crystal  symmetry  case  experimental value  method  remark  result
Li2BiSbS4  Pmma  -  -  DFT (PBE)  -  lattice constant a 5.589 Å; unit-cell parameter b 5.377 Å; lattice parameter c 11.22 Å; D_calc 4.657 g/cm3; average nearest-neighbor distance 2.689 Å
Cu2ZnSnS4  I-4  -2.4% biaxial strain in the (001) plane  unstrained Cu2ZnSnS4 (kesterite, I-4): a = 5.424, c = 10.861 Å, density 4.547 g/cm³ (powder, X-ray density, X-ray diffraction)  r2SCAN meta-GGA  -  lattice constant a 5.283 Å; lattice parameter c 11.14 Å; D_calc 4.693 g/cm3; average nearest-neighbor distance 2.308 Å; smallest first-neighbour distance of sulfur 2.284 Å; largest S–ligand distance in the first coordination shell 2.427 Å
ZrSn2S6  C2/m  -  -  r²SCAN+D3(BJ)  -  lattice constant a 19.13 Å; unit-cell parameter b 3.657 Å; lattice parameter c 5.925 Å; D_calc 4.175 g/cm3; average nearest-neighbor distance 2.559 Å; lattice angle β of the conventional cell 91.13 deg
MnFePd3Ni3  Pmm2  -  -  DFT (PBEsol)  -  lattice constant a 3.697 Å; unit-cell parameter b 3.725 Å; lattice parameter c 7.279 Å; D_calc 10.04 g/cm3; average nearest-neighbor distance 2.564 Å; smallest first-neighbour distance of palladium 2.545 Å
In2GaAlSb4  P-4m2  -  -  DFT (PBE)  -  lattice constant a 4.540 Å; lattice parameter c 12.89 Å; D_calc 5.086 g/cm3; average nearest-neighbor distance 2.753 Å
Mg3P2  Pn-3m  +1.5% biaxial strain in the (111) plane  unstrained Mg3P2 (Pn-3m): a = 5.92 Å (diffraction); unstrained Mg3P2 (anti-Mn2O3 type, Ia-3): density 2.06 g/cm³ (298 K)  DFT (PBE)  -  lattice constant a 6.064 Å; D_calc 2.010 g/cm3; average nearest-neighbor distance 2.607 Å; smallest first-neighbour distance of phosphorus 2.603 Å; largest P–ligand distance in the first coordination shell 2.644 Å; strain perpendicular to the (111) plane -0.851 %
rokühnite (H4FeO2Cl2)  -  -  a = 7.352, b = 8.561, c = 3.637 Å (298 K, X-ray powder diffraction, on the paper's own axes)  DFT (PBE)  doubtful  lattice constant a 8.013 Å
La2O2Se  P-3m1  -  a = 4.07, c = 7.124 Å (diffraction)  DFT (PBE)  -  lattice constant a 4.098 Å; lattice parameter c 7.183 Å; D_calc 6.179 g/cm3; average nearest-neighbor distance 2.557 Å; smallest first-neighbour distance of lanthanum 2.410 Å; largest La–ligand distance in the first coordination shell 2.448 Å
CuAu-ordered Ga0.5Al0.5As  -  -  -  DFT-LDA  -  lattice constant a 3.974 Å; lattice parameter c 5.612 Å; D_calc 4.620 g/cm3; average nearest-neighbor distance 2.432 Å; smallest first-neighbour distance of arsenic 2.432 Å; largest As–ligand distance in the first coordination shell 2.433 Å
2H-SnS2  -  +2% biaxial strain in the (0001) plane  unstrained SnS2 (CdI2 type, P-3m1): a = 3.646, c = 5.88 Å; unstrained SnS2 (P-3m1): density 4.5 g/cm³ (288 to 298 K)  PBE+D3(BJ)  -  lattice constant a 3.741 Å; lattice parameter c 5.686 Å; D_calc 4.404 g/cm3; average nearest-neighbor distance 2.603 Å; smallest first-neighbour distance of sulfur 2.603 Å; largest S–ligand distance in the first coordination shell 2.603 Å
WSi3C4  P3m1  -  -  r2SCAN meta-GGA  -  lattice constant a 3.092 Å; lattice parameter c 21.17 Å; D_calc 5.989 g/cm3; average nearest-neighbor distance 1.913 Å
In  Im-3m  started as bcc  In (face-centred tetragonal, I4/mmm): density 7.3 g/cm³ (293.2 K)  DFT (PBE)  -  lattice constant a 3.795 Å; D_calc 6.978 g/cm3; average nearest-neighbor distance 3.286 Å; minimum In–neighbor distance d_min 3.286 Å
MgSn2CdO4  Pm  -  -  DFT-LDA  -  lattice constant a 4.977 Å; unit-cell parameter b 3.474 Å; lattice parameter c 7.510 Å; D_calc 5.743 g/cm3; average nearest-neighbor distance 2.057 Å; lattice angle β of the conventional cell 102.6 deg
Pb2ZrTiO6  P4mm  +2.4% biaxial strain in the (001) plane  -  DFT (PBEsol)  -  lattice constant a 4.090 Å; lattice parameter c 8.163 Å; D_calc 7.899 g/cm3; average nearest-neighbor distance 2.087 Å; smallest first-neighbour distance of oxygen 1.785 Å; largest O–ligand distance in the first coordination shell 2.078 Å
ordered W0.5Mo0.5O3  -  2D sheet  -  DFT (PBEsol)  -  lattice constant a 3.735 Å; unit-cell parameter b 3.758 Å; average nearest-neighbor distance 1.801 Å; out-of-plane distance between the outermost atoms 6.350 Å
antifluorite Be2C  -  -  a = 4.339 Å (cubic), density 2.44 g/cm³ (given as specific gravity)  DFT (PBEsol)  -  lattice constant a 4.316 Å; D_calc 2.482 g/cm3; average nearest-neighbor distance 1.869 Å; smallest first-neighbour distance of carbon 1.869 Å; largest C–ligand distance in the first coordination shell 1.869 Å
MgCNi3  Pm-3m  -  a = 3.812 Å (cubic anti-perovskite)  DFT (PBEsol)  -  lattice constant a 3.774 Å; D_calc 6.562 g/cm3; average nearest-neighbor distance 2.043 Å
Tm2Mn12GaGe11  P6mm  -  -  DFT (PBE)  -  lattice constant a 5.165 Å; lattice parameter c 16.26 Å
ScGe2SbTe5  P3m1  +1.2% uniaxial strain along [11-20]  -  rev-vdW-DF2  -  lattice constant a 4.218 Å; lattice parameter c 17.00 Å; D_calc 5.979 g/cm3; average nearest-neighbor distance 2.924 Å; smallest first-neighbour distance of tellurium 2.886 Å; largest Te–ligand distance in the first coordination shell 3.269 Å
ScVPSb  P63mc  -  -  DFT (PBE)  -  lattice constant a 3.633 Å; lattice parameter c 13.07 Å; D_calc 5.525 g/cm3; average nearest-neighbor distance 2.522 Å; smallest first-neighbour distance of phosphorus 2.384 Å; largest P–ligand distance in the first coordination shell 2.553 Å
rocksalt LiCl  -  -1% uniaxial strain along [111]  unstrained LiCl (rock salt, Fm-3m): a = 5.143 Å (X-ray diffraction)  r2SCAN meta-GGA  doubtful  lattice constant a 5.108 Å; average nearest-neighbor distance 2.554 Å; smallest first-neighbour distance of chlorine 2.554 Å; largest Cl–ligand distance in the first coordination shell 2.554 Å
YAgOSe  R3m  at 12 GPa  -  DFT (PBEsol)  -  lattice constant a 3.752 Å; lattice parameter c 15.81 Å; D_calc 7.540 g/cm3; average nearest-neighbor distance 2.387 Å; smallest first-neighbour distance of yttrium 2.240 Å; largest Y–ligand distance in the first coordination shell 2.240 Å
CrTiZrN3  Imm2  -  -  DFT (PBE)  -  lattice constant a 3.075 Å; unit-cell parameter b 4.396 Å; lattice parameter c 9.155 Å; D_calc 6.256 g/cm3; average nearest-neighbor distance 2.111 Å; smallest first-neighbour distance of chromium 2.072 Å
FeNiB  Ima2  -  -  DFT (PBEsol)  -  lattice constant a 4.186 Å; unit-cell parameter b 4.987 Å; lattice parameter c 4.958 Å; D_calc 8.043 g/cm3; average nearest-neighbor distance 2.112 Å